First-principles data

tetragonal BiOCl in P4/nmm
functional: PBE+D3(BJ)
cell volume per atom: 19 Å^3/atom
observed: volume 18.59 Å³/atom (diffraction)

tetragonal ordered Ge$_{0.5}$Si$_{2.5}$N$_{4}$ in I$\bar{4}$, neutral vacant nitrogen site (next to 3 Si), pure-element reservoirs, 28-atom supercell
functional: DFT-PBEsol
remark: doubtful
formation energy E$_{f}$: 5.3 eV

monoclinic ordered In$_{0.5}$Ga$_{0.25}$Al$_{0.25}$P$_{0.75}$As$_{0.25}$ in Cm
functional: GFN1-xTB (tight binding)
ΔH$_{mix}$ relative to Ga$_{3}$AlP$_{3}$As (R3m) and In$_{3}$AlP$_{3}$As (R3m): -88.22 meV per atom

CoNiPt2 in I4/mmm
functional: EAM (force field)
G$_{Hill}$: 60.86 GPa
modulus of elasticity (Hill average): 167.4 GPa
highest phonon frequency at q = 0 for the cell used in the calculation: 245.1 cm⁻¹
ΔH$_{mix}$ relative to CoPt (P4/mmm) and NiPt (P4/mmm): 0.965 meV per atom
Poisson's ratio ν$_{H}$ in the Hill approximation: 0.375
longitudinal sound velocity v$_{l}$ (polycrystalline): 4.293 km/s

monoclinic ordered Sn$_{0.3}$Ge$_{0.6}$Si$_{0.1}$ in Cm, neutral lithium interstitial, pure-element reservoirs, 30-atom supercell
functional: DFT-r2SCAN
remark: doubtful: it includes the strain energy of another functional's geometry
formation energy E$_{f}$: -0.1 eV

alpha-SnO
functional: r2SCAN+D3(BJ)
cell volume per atom: 17 Å^3/atom
observed: volume 17.46 Å³/atom (diffraction)

monoclinic Al$_{2}$InP$_{2}$As in Cm
functional: PBE+D3
E$_{form}$: -0.5 eV per atom

monoclinic SnPt$_{2}$Se$_{6}$ in C2/m, two-dimensional structure, number of layers: 2
functional: PBE+D3(BJ)
mean distance to the closest neighbouring atom: 2.540 Å
distance between the outermost atomic planes: 8.406 Å
average interlayer spacing: 5.377 Å

GaAlAsSb in P3m1
functional: MACE-MPA-0 (machine-learned potential)
single-crystal elastic constant C44: 24.59 GPa

monoclinic ordered Hf$_{0.8}$Ti$_{0.2}$S$_{2}$ in C2/m, two-dimensional structure, 1 layer thick
functional: PBE+D3(BJ)
mean distance to the closest neighbouring atom: 2.500 Å
distance between the outermost atomic planes: 2.960 Å
unit-cell edge length a: 3.573 Å
b: 30.85 Å

orthorhombic ordered Zr$_{0.25}$Ti$_{0.75}$O$_{2}$ in C222, neutral vacant oxygen site (site 3 of 3), pure-element reservoirs, 36-atom supercell
functional: SevenNet-0 (machine-learned potential)
formation energy E$_{f}$: 4.4 eV

antifluorite Mg$_{2}$Ge in Fm$\bar{3}$m, germanium-site indium, sublattice concentration 1/16
functional: DFT-PBEsol
ΔE$_{sub}$: 1.1 eV

monoclinic ordered Hf$_{0.5}$Ti$_{0.5}$O$_{2}$(100) in P2$_{1}$, d$_{slab}$ = 9.7 Å
functional: DFT-PBE
remark: doubtful: it includes the strain energy of another functional's geometry
surface energy per unit area: 1.3 J/m^2

ordered Sn$_{0.5}$Ge$_{0.5}$Te$_{2}$, two-dimensional structure
functional: DFT-HSE06
remark: doubtful: this k-mesh is coarse for a metal
electron work function: 5.2 eV

MoSeTe in P63mc, sheet, 1 layer
functional: DFT (LDA)
remark: doubtful
electron affinity χ: 3.7 eV

LiNbO3-type ZnTiO$_{3}$, zinc-site aluminum, sublattice concentration 1/8
functional: DFT-PBEsol
calculated largest energy gap near the Fermi level: 2.827 eV
calculated occupied-unoccupied gap: 0.000 eV
observed: undoped ZnTiO3 (R-3): band gap 3.06 eV